First-principles data

At the GGA-PBE level, Hf3O8Zr (Pmm2, orthorhombic) shows a calculated band gap of 4.40 eV.
At the Tersoff (force field) level, GeSi (Pmma, orthorhombic) (+2.4% biaxial strain parallel to (100)) shows a strain-induced change in total energy of 13.54 meV per atom and a ⟨σ_∥⟩ (tension positive) of 4.092 GPa.
According to GGA-PBEsol, AgAu2Sn (F-43m) (remark: without LO-TO splitting) has a highest phonon wavenumber at q = 0 (without LO–TO splitting) of 122 cm^-1.
According to GGA-PBEsol, Ba3HfO9Ti2 (Cmmm, orthorhombic) (remark: doubtful) has a harmonic average of the effective mass of holes over crystal directions of 1.343 m_e.
According to HSE06@PBE, w-BN has a calculated lowest direct bandgap of 10.10 eV. In the lab, BN (hexagonal (layered), P63/mmc) shows a smallest direct gap of 6.42 eV (film, 300 K, photocurrent excitation spectroscopy).
At the r2SCAN meta-GGA level, MoNbO4 (C2/m, monoclinic) shows a calculated band gap of 0.00 eV.
According to GGA-PBE, InLaPbRh2 (I4mm, tetragonal) (remark: doubtful: it includes the strain energy of another functional's geometry) has a ΔH_f of -0.35 eV/atom.
According to PET-OMat-S (machine-learned potential), Co2Fe3Ti (Cmmm, orthorhombic) (-1% biaxial strain parallel to (010)) has a cell volume per atom of 11.9 A^3/atom.
At the GGA-PBE level, CdMnO2 (C2/m, monoclinic) shows a cell volume per atom of 12.3 A^3/atom.
At the GGA-PBEsol level, scheelite-type NaO4Re (+3.6% biaxial strain parallel to (001)) (remark: doubtful) shows a harmonic average of the effective mass of holes over crystal directions of 3.137 m_e.
At the SevenNet-0 (machine-learned potential) level, SnGe7 (P3m1) (+1.5% biaxial strain in the (0001) plane) shows a cell volume per atom of 25.7 A^3/atom.
According to GGA-PBEsol, antifluorite PRh2 has a cell volume per atom of 13.8 A^3/atom. Experiment gives it a volume of 13.90 Å³/atom (diffraction).